Compound  Symmetry  System  Method  Remark  Result  lab value
MoSiGe  No. 153  -  rSCAN  doubtful  refractive index at 589 nm 4.845; k (589 nm) 2.647  -
Ag2Au2Sr(100)  No. 139  film thickness 4.1 Å  PBEsol  -  E_vac − EF 3.82 eV  -
Sn3Ge2  No. 5  As dopant on a Sn site (As_Sn) (site 1 of 6), 1 out of 18  PBEsol  -  DOS near EF (about ±0.4 eV) 0.170 states/eV per atom  -
zinc orthovanadate  No. 64  Hf dopant on a vanadium site (Hf_V), 1 out of 4  PBEsol  -  computed maximum gap around the Fermi energy 2.693 eV; computed energy gap between occupied and unoccupied states 0.000 eV  undoped Zn3V2O8 (Cmce): band gap 2.96 eV (powder, UV-vis absorption edge with integrating sphere)
NiPtY2C  No. 123  neutral vacant Pt site (Va_Pt), 30-site supercell, all Δμ = 0 relative to the elemental phases  N12  -  formation energy E_f 2.16 eV  -
GaZr4C2  No. 63  Ta dopant on a Zr site (Ta_Zr) (4-fold site), 1 out of 24  r2SCAN  -  lattice parameter a 3.410 angstrom; cell length b 11.31 angstrom; length of lattice vector c 11.86 angstrom; average distance from the impurity site to the 4 nearest atoms 2.331 angstrom; change in average atomic volume -0.930 %  -
NbTaO5  No. 5  F dopant on an O site (F_O) (site 1 of 6), 1 out of 30  HSE06  -  computed maximum gap around the Fermi energy 3.260 eV; computed energy gap between occupied and unoccupied states 1.127 eV; total spin magnetic moment of the cell 1 Bohr magnetons; maximum local spin moment 0.429 Bohr magnetons  -
NiY2Ge6  No. 38  -  PBEsol  -  DOS near EF (about ±0.2 eV) 0.259 states/eV per atom  -
strontium hexaboride(110)  No. 221  film thickness 14.8 Å  r2SCAN  -  surface energy per unit area 3.04 J/m2  -
AcScTeO6  P312  -  PBEsol  -  harmonic mean of the directional hole effective masses 1.650 m_0; arithmetic mean of the Voigt and Reuss shear moduli 51.23 GPa; aggregate Young's modulus Y (VRH) 135.3 GPa; elastic modulus C11 222.4 GPa; elastic modulus C12 111.2 GPa  -
Rh3Co7  Amm2  (110) surface, 3.9 Å film  PBEsol  -  ⟨dNN⟩ 2.361 angstrom; slab thickness between the outermost nuclei 3.453 angstrom; shortest interatomic distance 2.266 angstrom  -
Bi5Sn2Ba4  No. 2  -  PBEsol  -  DOS near EF (about ±0.4 eV) 0.501 states/eV per atom  -
Co3InAu2Ni10  No. 47  -  HSE06  -  DOS near EF (about ±0.4 eV) 0.287 states/eV per atom; spin polarization near the Fermi level -28.16 %; maximum local spin moment 2.259 Bohr magnetons  -
MoW2NbS8  No. 44  Sb dopant on a W site (Sb_W), 1 out of 4  r2SCAN+SOC  -  DOS near EF (about ±0.4 eV) 0.343 states/eV per atom  -
Nb8In  I4/mmm  (100) surface, 14.7 Å film  r2SCAN  -  DOS near EF (about ±0.2 eV) 1.089 states/eV per atom  -
GaInAsSb(010)  No. 8  film thickness 4.3 Å  sX-LDA  -  electron affinity χ 3.87 eV  -
AlAg3Au4  No. 123  -  PET-OMat-S (machine-learned potential)  -  lowest optical phonon frequency at Γ (imaginary shown as negative) 34.29 1/cm  -
MnMg2IBr5  No. 8  -  DD-RSH-CAM  -  magnetization M 0.56 Bohr magnetons per atom  -
GaZn2Sc3  No. 164  neutral interstitial N (N_i), 36-site supercell, all Δμ = 0 relative to the elemental phases  r2SCAN+SOC  doubtful: it includes the strain energy of another functional's geometry  formation energy E_f -1.99 eV  -
LaPdAuSn2  P21/m  (010) surface, 9.2 Å film  r2SCAN+D3(BJ)-ATM  -  E_vac − EF 4.14 eV  -
Co5Si3  No. 193  Cu dopant on a Co site (Cu_Co) (8-fold site), 1 out of 20  r2SCAN  doubtful: the cells may be in different spin or electronic states, so their differences needn't come from the stated change  ΔE_sub 0.65 eV  -
PbK2SSe  No. 2  neutral vacant S site (Va_S), cell size N_atoms = 30  r2SCAN  -  computed maximum gap around the Fermi energy 0.840 eV; computed energy gap between occupied and unoccupied states 0.840 eV  -
PbInTa4C2  No. 38  -  SevenNet-l3i5 (machine-learned potential)  -  volume per atom 16.1 Å3/atom  -
Cu5ScY4(110)  No. 123  film thickness 7.2 Å  HSE06  doubtful  DOS near EF (about ±0.2 eV) 0.615 states/eV per atom  -
Ge7C  No. 215  -  LDA  -  enthalpy of formation 0.31 eV per atom  -
lithium ozonide(100)  No. 44  film thickness 8.2 Å  MS1  doubtful: it includes the strain energy of another functional's geometry  surface energy per unit area 0.28 J/m2  -
AuBa2Si  No. 160  -  r2SCAN  -  DOS near EF (about ±0.4 eV) 0.621 states/eV per atom  -
Al2MnSi  No. 194  Zn dopant on an Al site (Zn_Al), 1 out of 16  HSE06  -  DOS near EF (about ±0.4 eV) 0.337 states/eV per atom  -
AlGa3BAs5  No. 8  -  mBEEF  -  average electron effective mass 0.31 m_0  -
Pt3Se4Te2  -  neutral vacant Pt site (Va_Pt) (next to 3 Se and 3 Te) in a sheet, 27-site supercell, all Δμ = 0 relative to the elemental phases  HSE06  doubtful: it includes the strain energy of another functional's geometry  formation energy E_f 3.44 eV  -
NbZr2Hf2N5(110)  No. 107  film thickness 6.7 Å  HSE06  doubtful: it includes the strain energy of another functional's geometry  surface energy per unit area 1.52 J/m2  -
ZnPd4Ti4(001)  No. 139  film thickness 3.8 Å  vdW-DF-cx  doubtful: it includes the strain energy of another functional's geometry  surface energy per unit area 2.19 J/m2  -